Computed values

At the SevenNet-0 (machine-learned potential) level, hR24-WB3 in R-3m shows an energy of formation of -0.32 eV per atom.
At the PBEsol level, HgZnSSe in Cm shows a mean electron mass of 0.04 electron masses.
According to r2SCAN, CaZn3O4 in P-43m has a hole mass (harmonic mean over directions) of 0.981 m_e.
At the mTASK level, CaIn2P2 in R-3m shows a calculated band gap of 1.35 eV.
At the PBEsol level, Ni5Al3 in Cmmm shows an energy of formation of -0.58 eV per atom.
According to r2SCAN+SOC, ZrTaAl in Imma has a volume of 19.2 Å³ per atom.
At the r2SCAN level, orthorhombic Ag2Se shows a volume of 20.1 Å³ per atom. When it is measured, the volume is 19.80 Å³/atom (diffraction).
At the LAK level, Mg4AsPN6 in Cm (remark: doubtful: it includes the strain energy of another functional's geometry) shows an energy of formation of -0.91 eV per atom.
At the r2SCAN level, CsLaSTe in R3m shows a calculated smallest direct gap of 2.417 eV.
According to HSE12, Rb2TeO2F4 in I4/m (-1.6% uniaxial strain along [001]) has a calculated smallest direct gap of 5.843 eV.
At the PET-OMAD-S (machine-learned potential) level, Cu6Ga2N in Fm-3m shows an energy of formation of 0.10 eV per atom.
According to HSE12s, Sn2Ge2RuP4 in P1 has a transverse speed of sound in a polycrystal of 3.544 km/s and an elastic Debye temperature of 431.3 K.